crystal  space group  functional  volume [Å³/atom]  experiment
ScCl3  #12  r2SCAN+rVV10  26  ScCl3 (R-3): volume 26.11 Å³/atom (293 K, diffraction)